Simulation summary

| formula | space group | system | theory | remark | result | experiment |
|---|---|---|---|---|---|---|
| corundum-type Ti$_{2}$O$_{3}$ | - | +1.5% uniaxial strain along [0001] | DFT (r2SCAN) | doubtful | electronic density of states near the Fermi level (within about 0.2 eV) 0.400 states/eV per atom | - |
| LiNbO2 | P63/mmc | - | WC | - | V/N 9.5 Å3/atom | volume = 9.66 Å³/atom (diffraction) |